Computed values

Compound	Symmetry	System	Functional	Remark	Result	lab value
L12 Fe3Ge	-	lead on the germanium site, 1 in 8	r2SCAN meta-GGA	-	a 3.697 Å; ⟨d⟩ from the doped site to its 12 NNs 2.688 Å; relative change in volume per atom 2.552 %	-
BaGe2	#191	-	r2SCAN meta-GGA	doubtful: the k-mesh, or the interpolation on it, may be too coarse	a 4.473 Å; unit cell dimension c 4.908 Å; average distance from Ge to its 3 nearest neighbors 2.582 Å	-
CaLa2CrO6	R-3	V substituting for Cr, 1 in 4	r2SCAN meta-GGA	-	a 5.806 Å; unit cell dimension c 13.57 Å; ⟨d⟩ from the doped site to its 6 NNs 1.882 Å; relative change in volume per atom 0.631 %	-
SnGe11	#21	-	r2SCAN meta-GGA	-	a 5.753 Å; b 17.25 Å; unit cell dimension c 5.754 Å	-
K2AgCuTe2	P-6m2	Hg substituting for Ag, 1 in 4	r2SCAN meta-GGA	-	a 4.701 Å; unit cell dimension c 9.745 Å; ⟨d⟩ from the doped site to its 3 NNs 2.832 Å; relative change in volume per atom 2.102 %	-
Pt3Au	#166	-	r2SCAN meta-GGA	-	a 2.792 Å; unit cell dimension c 28.08 Å	-
La2RuFeSi4	Amm2	-	GGA-PBEsol	-	a 4.078 Å; b 4.196 Å; unit cell dimension c 16.94 Å	-
W2TiMoS8	#156	-	r2SCAN+D3(BJ)	-	a 3.202 Å; unit cell dimension c 24.58 Å	-
Mg2CdZnS4	#121	bismuth on the cadmium site, 1 in 4	r2SCAN meta-GGA	-	a 5.792 Å; unit cell dimension c 10.96 Å; ⟨d⟩ from the doped site to its 4 NNs 2.763 Å; relative change in volume per atom 2.220 %	-
Ba3Zn2Sn2	C2/m	-	r2SCAN meta-GGA	-	a 12.62 Å; b 5.098 Å; unit cell dimension c 8.250 Å	-
ThIrAl	#157	ruthenium on the iridium site (next to 3 Al and 6 Th), 1 in 9	r2SCAN meta-GGA	-	a 7.170 Å; unit cell dimension c 4.163 Å; ⟨d⟩ from the doped site to its 9 NNs 2.935 Å; relative change in volume per atom -0.285 %	-
PtSeO4	Cmcm	-	HSE06 hybrid DFT	-	a 6.511 Å; b 6.905 Å; unit cell dimension c 6.362 Å; density 7.850 g/cm3; nearest-neighbor distance averaged over all atoms 1.844 Å; average distance from Se to its 2 nearest neighbors 1.682 Å	-
Ca4LaY3Te8	#166	sulfur on the tellurium site (next to 3 Ca, 1 La and 2 Y), 1 in 16	r2SCAN meta-GGA	-	a 8.803 Å; unit cell dimension c 21.92 Å; ⟨d⟩ from the doped site to its 6 NNs 2.918 Å; relative change in volume per atom -1.808 %	-
Ba5Sr2	#166	-	r2SCAN meta-GGA	-	a 7.063 Å; unit cell dimension c 30.24 Å; density 3.286 g/cm3; nearest-neighbor distance averaged over all atoms 4.271 Å; shortest interatomic distance 4.254 Å	-
alpha-Cs3Sb2Cl9	#164	mercury on the antimony site, 1 in 4	r2SCAN meta-GGA	-	a 7.553 Å; unit cell dimension c 9.270 Å; ⟨d⟩ from the doped site to its 6 NNs 2.737 Å; relative change in volume per atom -2.629 %	-
SnGe2Si13	#111	-	GGA-PBEsol	-	a 5.527 Å; unit cell dimension c 11.05 Å	-
Cs2Al2P2O9	#2	-	r2SCAN meta-GGA	-	a 4.928 Å; b 7.147 Å; unit cell dimension c 8.082 Å	-
Rb2CdPb	Cmcm	In substituting for Pb, 1 in 8	r2SCAN meta-GGA	-	a 11.43 Å; b 8.903 Å; unit cell dimension c 6.782 Å; ⟨d⟩ from the doped site to its 2 NNs 2.825 Å; relative change in volume per atom 0.120 %	-
Ba2LaPd4Sn3	#115	-	r2SCAN meta-GGA	-	a 4.806 Å; unit cell dimension c 11.19 Å	-
TaCoSi	#62	-	r2SCAN meta-GGA	-	a 6.180 Å; b 3.630 Å; unit cell dimension c 6.972 Å	-
Sr2SnO4	#64	lead on the strontium site, 1 in 8	HSE06 hybrid DFT	-	a 5.739 Å; b 12.52 Å; unit cell dimension c 5.809 Å; ⟨d⟩ from the doped site to its 8 NNs 2.784 Å; relative change in volume per atom 0.628 %	-
SrH2PbO2Br2	Cm	-	HSE06 hybrid DFT	-	a 11.62 Å; b 4.090 Å; unit cell dimension c 7.550 Å	-
InAlP2	#6	-	r2SCAN meta-GGA	-	a 6.971 Å; b 4.018 Å; unit cell dimension c 9.834 Å	-
1T-NbTe2	#164	-	r2SCAN+D3(BJ)	-	a 3.688 Å; unit cell dimension c 6.860 Å	NbTe2 (P-3m1): a = 3.66 Å (nanostructure)
LiH2N	-	isolated sheet	HSE06 hybrid DFT	-	a 3.403 Å; b 4.753 Å; thickness excluding van der Waals radii 3.372 Å	-
W5Mo7	#12	-	r2SCAN meta-GGA	-	a 13.40 Å; b 3.161 Å; unit cell dimension c 8.923 Å; density 13.98 g/cm3; nearest-neighbor distance averaged over all atoms 2.732 Å; β (conventional cell) 90.02 deg	-
Y2MnIr4Si3	P-4m2	Sc substituting for Y, 1 in 8	r2SCAN meta-GGA	not the ground state	a 4.050 Å; unit cell dimension c 10.19 Å; ⟨d⟩ from the doped site to its 16 NNs 3.156 Å; relative change in volume per atom -0.623 %	-
La4SbTe7	P-4m2	-	r2SCAN meta-GGA	-	a 4.527 Å; unit cell dimension c 18.83 Å	-
K3Mn2O8	R-3m	-	r2SCAN meta-GGA	-	a 5.715 Å; unit cell dimension c 21.17 Å	a = 5.772, c = 21.349 Å (hexagonal, Ba3(AsO4)2 type, X-ray diffraction)
HfMoSi	Pnma	-	r2SCAN meta-GGA	-	a 6.932 Å; b 3.482 Å; unit cell dimension c 8.172 Å	-
TiFe4In	F-43m	-	r2SCAN meta-GGA	doubtful	a 6.913 Å	-
In2Ga4N5As	#143	-	r2SCAN meta-GGA	-	a 5.958 Å; unit cell dimension c 5.530 Å	-